First-principles data

## HgK2Cl4 in C2/m
r2SCAN results
volume: 29.1 A^3/atom
expt.: HgK2Cl4 (Pnma): volume = 30.60 Å³/atom (diffraction)

## Sb2NiCS2 in Cm
PBEsol results
volume: 18.1 A^3/atom

## Co3ZrSc2 in P4/mmm
MACE-MPA-0 (machine-learned potential) results
volume: 15.7 A^3/atom

## InNi8 in I4/mmm
PET-OMat-S (machine-learned potential) results
volume: 11.7 A^3/atom

## W3Ta3Al2 in Pmm2
HSE06 results
volume: 16.2 A^3/atom

## Ru16IrCo in C2/m
GFN1-xTB (tight binding) results
volume: 13.9 A^3/atom

## Nb4ZnSnC2 in P-6m2
r2SCAN results
volume: 15.2 A^3/atom

## La2Se3 in P21/m
PBEsol results
volume: 29.3 A^3/atom